Formula  Symmetry  Case  Theory  Remark  Result  lab value
ordered Sc₀.₂₅In₀.₅Al₀.₂₅N  #82  -  MACE-MPA-0 (machine-learned potential)  without LO-TO splitting  highest optical phonon frequency at Γ 626 cm^-1  -
La₂AgAl₇  #115  -  WC  -  DOS within ~0.2 eV of EF 0.317 states/eV per atom  -
ordered Zn₀.₅Cd₀.₅Ga₂O₄  #12  -  DFT-HSE06  -  maximum zone-centre phonon frequency ω_max of the modelled cell 710.2 cm^-1; alloy formation enthalpy from the Imma parent compounds ZnGa₂O₄ and CdGa₂O₄ 11.61 meV per atom  -
RbNa₂CuSe₂  #107  -  DFT-PBEsol  without LO-TO splitting  highest optical phonon frequency at Γ 342 cm^-1  -
ordered In₀.₂₅Al₀.₇₅P₀.₇₅As₀.₂₅  #6  -  DFT-HSE06  -  ⟨d⟩ from the In site to its 4 NNs 2.544 Å  -
NiWO4  P-1  -  HISS  not the ground state  average volume per atom 10.6 Å^3/atom  NiWO4 (P2/c): volume 10.65 Å³/atom (diffraction)
AgCd2GaSe4  I-42m  -  BEEF-vdW  -  enthalpy of formation -0.54 eV/atom  -
Be₂Zn  #227  -  DFT-r2SCAN  -  bulk resistivity at room temperature 9.5 micro-ohm cm  -
Pb₂ZnO₂Cl₂  #12  -  BEEF-vdW  -  lowest optical phonon frequency at Γ (imaginary shown as negative) 36.87 cm^-1  -
Y2C3N6  C2/m  -  DFT-r2SCAN  -  total (electronic + ionic) dielectric constant 10.7  -
ZrTa₂SiC₂  #186  at the lattice parameters of ZrTa₂AlC₂  DFT-HSE06  -  DOS within ~0.4 eV of EF 0.309 states/eV per atom  -
KGaGeSe4  I-4  -  PBEsol+D3(BJ)  -  hole effective mass (harmonic mean over directions) 1.937 m₀  -